First-principles data

When a (010)-oriented monoclinic Cr2 Fe1 Se4 surface (C2/m, monoclinic) (t_film = 7.2 Å) is calculated with GGA-PBEsol, the work function is 4.82 eV.

We ran r²SCAN on the (001) surface of La5RuTe4 (I4/m) (12.8 Å film) and found that its work function is 3.20 eV.

When a (110)-oriented orthorhombic Ti1 V3 surface (Cmcm, orthorhombic) (t_film = 9.9 Å) is calculated with r²SCAN, the work function is 3.45 eV.

When a (010)-oriented pyrite palladium diselenide surface (t_film = 15.0 Å) is calculated with optB88-vdW, the work function is 5.03 eV. In the lab, PdSe2 (puckered pentagonal layered, Pbca) shows a work function of 4.88 eV (film, 20 layers, Kelvin probe force microscopy).